Calculated properties

DFT (r2SCAN) gives ordered TiSb0.5P0.5 [No. 194] a cell volume per atom of 18.0 Å^3/atom.

DFT (r2SCAN) predicts that BaAgInBi [Cmcm] has a cell volume per atom of 31.4 Å^3/atom.

r2SCAN+rVV10 predicts that tetragonal β-bismuth oxide has a cell volume per atom of 16.7 Å^3/atom. As measured, it has a volume of 16.91 Å³/atom (diffraction).

hybrid DFT (HSE06) gives indium antimonate (InSbO4) [No. 65] a cell volume per atom of 12.2 Å^3/atom.

vdW-DF-cx predicts that NaBi [No. 123] has a cell volume per atom of 28.2 Å^3/atom.

r2SCAN+rVV10 gives LiBi2 [No. 139] a cell volume per atom of 25.8 Å^3/atom.

r2SCAN+rVV10 gives Li3Y2IrI4 [No. 166] a cell volume per atom of 26.9 Å^3/atom.

DFT (r2SCAN) gives BaCdS2 [No. 62] a cell volume per atom of 27.3 Å^3/atom. As measured, it has a volume of 26.38 Å³/atom (diffraction).

DFT (r2SCAN) gives Mg2NiPtSn2 [No. 115] a cell volume per atom of 19.7 Å^3/atom.

r2SCAN+rVV10 gives actinium iodide (AcI3) [No. 176] a cell volume per atom of 41.8 Å^3/atom.

r2SCAN+rVV10 predicts that CdIn2SnTe4 [No. 23] has a cell volume per atom of 30.2 Å^3/atom.

r2SCAN+rVV10 gives MgF2 [I4/m] a cell volume per atom of 13.2 Å^3/atom. When MgF2 (P42/mnm) is measured, the volume is 10.87 Å³/atom (diffraction).

DFT (r2SCAN) predicts that HfTiRe [No. 107] has a cell volume per atom of 17.7 Å^3/atom.

r2SCAN+rVV10 predicts that Ba5SrC12O12N12 [No. 146] has a cell volume per atom of 13.5 Å^3/atom.

DFT (r2SCAN) gives TbRu2CP [Cmcm] a cell volume per atom of 14.6 Å^3/atom.

DFT (r2SCAN) predicts that CaZn(SeO3)2 [No. 14] has a cell volume per atom of 12.8 Å^3/atom.

HSE06+D3 predicts that Ga2BrF [No. 119] has a cell volume per atom of 27.0 Å^3/atom.

DFT (r2SCAN) gives AuSnSe [P213] a cell volume per atom of 23.7 Å^3/atom.

r2SCAN+rVV10 predicts that BaPoO3 [No. 221] has a cell volume per atom of 17.0 Å^3/atom.

DFT (r2SCAN) gives CsGaO2 [No. 65] a cell volume per atom of 21.4 Å^3/atom.

r2SCAN+D4 predicts that CdB21N21 [No. 174] has a cell volume per atom of 11.6 Å^3/atom.

DFT (PBEsol) predicts that CaMgCd4 [No. 216] has a cell volume per atom of 22.9 Å^3/atom.

DFT (r2SCAN) gives Ni3SnSbS2 [No. 166] a cell volume per atom of 16.4 Å^3/atom.

DFT (r2SCAN) gives Sr2PtTiO6 [I4/m] a cell volume per atom of 12.1 Å^3/atom.